Crystal, Space group, Method, Result, measured
tetragonal PdSrN, P4_2/mmc, r²SCAN, theoretical density 6.15 g/cm3; cohesive energy 4.16 eV per atom; N(EF) 0.397 per eV per atom, -
rhombohedral Hg11Sr3Te2, R-3m, r2SCAN+rVV10, magnetic moment 0.00 μB/atom, -
trigonal Hf2NH2, P-3m1, r²SCAN, magnetic moment 0.00 μB/atom, -
β-TeO2, Pbca, HSE06, computed band gap 3.42 eV, optical gap 3.7 eV (optical absorption)
rhombohedral BeK4P2, R-3m, r2SCAN+rVV10, formation energy -0.51 eV per atom, -
tetragonal Co2YB2, I4/mmm, r²SCAN, energy width of the hyperbolic regime 0.00 eV; metric chroma (C*) 9; L* 74; a* value 2; CIE b* 9; minimum plasma energy over polarizations 3.92 eV, -
triclinic ordered In0.5Ga0.5S, P-1, r²SCAN, cell volume per atom 23.7 Å3/atom, -
half-Heusler BiNiLu, -, r2SCAN with spin-orbit coupling, "E_inv (r2SCAN, negative for inverted bands) 0.61 eV", -
Y2MgGe2, P4/mbm, r²SCAN, theoretical density 5.16 g/cm3; energy relative to the most stable decomposition products -24 meV/atom; cohesive energy 4.43 eV per atom; N(EF) 0.25 per eV per atom, -
tetragonal Zr2SiAsSe2, P-4m2, r²SCAN, r2SCAN electron-phonon resistivity at 300 K in the lowest-resistivity direction 25.19 uOhm cm, -
monoclinic Au2CsF7, C2, r²SCAN, magnetic moment 0.00 μB/atom, -
beta-InSe, P63/mmc, r2SCAN+rVV10, magnetic moment 0.00 μB/atom, -
OsAlB, Cmcm, r²SCAN, formation energy -0.03 eV per atom, -
monoclinic ordered CsSnBr0.5Cl2.5, P2_1/c, HSE06, computed Eg (direct) 3.26 eV, -
Ac2Br3ClF2, P3m1, r2SCAN+rVV10, highest Γ-point phonon frequency without LO–TO splitting 305 1/cm; frequency of the most intense Raman mode in the 120–400 cm⁻¹ range 136 1/cm; differential Raman cross-section per unit volume of the most intense peak between 120 and 400 cm⁻¹ 43.9 10⁻⁹ per cm and steradian; total Raman efficiency S_tot in the 120–400 cm⁻¹ window without LO lines 165.7 10⁻⁹ per cm and steradian; Raman area ratio A_peak/A_total (strongest peak within 120–400 cm⁻¹ over full spectrum) 21 %, -
rhombohedral TlGaB2O6, R-3, r²SCAN, electron density-of-states effective mass 0.59 m₀; minimum directional electron effective mass 0.47 m₀; electron effective mass in the heaviest direction 1.02 m₀; vertical energy gap from the conduction band edge to the next band up 4.58 eV; hole DOS mass 7.81 m₀; hole effective mass in the lightest direction 1.43 m₀, -
monoclinic TaCaLi3O5, Cm, r²SCAN, computed Eg (direct) 4.62 eV, -
PaGa3, I4/mmm, r²SCAN, magnetic moment 0.00 μB/atom, -
hexagonal Zn2Pd3Sr, P6/mmm, r²SCAN, "r2SCAN square-wire resistivity ρ (w = 8 nm, T = 300 K) 9.2 uOhm cm", -
LaRu2P2, I4/mmm, r²SCAN, highest Γ-point phonon frequency without LO–TO splitting 395 1/cm; lowest optical phonon frequency 88 1/cm; r.m.s. frequency √⟨ω²⟩ of the vibrational modes 247 1/cm, -
cubic PtLiTe, F-43m, "phonons alone in r2SCAN, at 300 K", mean free path of conduction electrons at 300 K with the r2SCAN meta-GGA 5.6 nm, -
tetragonal AgNb4Hf2, I4/mmm, r²SCAN, magnetic moment 0.00 μB/atom, -
Heusler Pd2LiSi, -, "r2SCAN, from the Fermi surface", average plasma frequency ωp 7.73 eV, -
trigonal La3H7, P-3m1, "r2SCAN+rVV10, from the Fermi surface", average plasma frequency ωp 2.64 eV, -